Simulation summary

| compound | symmetry | case | method | remark | result | expt. |
|---|---|---|---|---|---|---|
| Li$_2$FeCuO$_4$ | I$\bar{4}$m2, tetragonal | -1% axial strain in the [001] direction | PBEsol | - | volume 8 Å³/atom | - |
| Cd4S3Se | Pmm2 | +1.6% biaxial strain in the (001) plane | MACE-MPA-0 (machine-learned potential) | - | strain energy per atom 1.423 meV atom⁻¹; mean in-plane stress σ$_∥$ (positive = tensile) 0.512 GPa | - |
| SiGe | Pm | -1% uniaxial strain along [001] | GFN1-xTB (tight binding) | without LO-TO splitting | highest Γ-point phonon frequency 435 cm⁻¹ | Si0.5Ge0.5 (diamond-type random alloy, Fd-3m): highest zone-centre phonon 490 cm⁻¹ (film, 300 K, Raman scattering) |
| ordered GaP$_{0.25}$As$_{0.5}$Sb$_{0.25}$ | R3m, rhombohedral | - | PBEsol | - | volume 23 Å³/atom | - |
| CsCrP$_2$Se$_7$ | C2, monoclinic | P = 1 GPa | HSEsol | - | maximum local spin moment 3.083 μ_B | - |
| Sr₂RuSnO₆ | #87 | +1.6% uniaxial deformation along [001], cell otherwise fixed | PBEsol | - | calculated band gap 0.0 eV | - |
| Li2TaNbO6 | R-3 | - | PET-OMat-S+D3(BJ) (machine-learned potential) | - | volume 11 Å³/atom | - |
| Ni$_2$PCl | P$\bar{4}$m2, tetragonal | - | PET-OMat-S (machine-learned potential) | without LO-TO splitting | highest Γ-point phonon frequency 479 cm⁻¹ | - |